Calculated properties

crystal & symmetry & system & theory & remark & volume [Å³/atom] & lab value \\
\hline
L12 TaCo3 & Pm-3m & +0.75% biaxial strain in the (001) plane & SCAN & - & 11.6 & unstrained TaCo3 (Pm-3m): volume = 12.36 Å³/atom (diffraction) \\
ordered Cd$_{0.6}$Zn$_{0.4}$S$_{0.8}$Se$_{0.2}$ & #160 & -1% [11$\bar{2}$0] uniaxial strain & PBEsol & - & 23.0 & - \\
ordered AuAlSe$_{1.5}$Te$_{0.5}$ & #5 & at 2 GPa & PET-OMAD-S (machine-learned potential) & doubtful: it relaxed to a cell whose proportions differ from the given one's by over 8% & 23.0 & - \\
SrZrAs$_{2}$O$_{8}$ & #12 & at 4 GPa & BEEF-vdW & - & 14.6 & - \\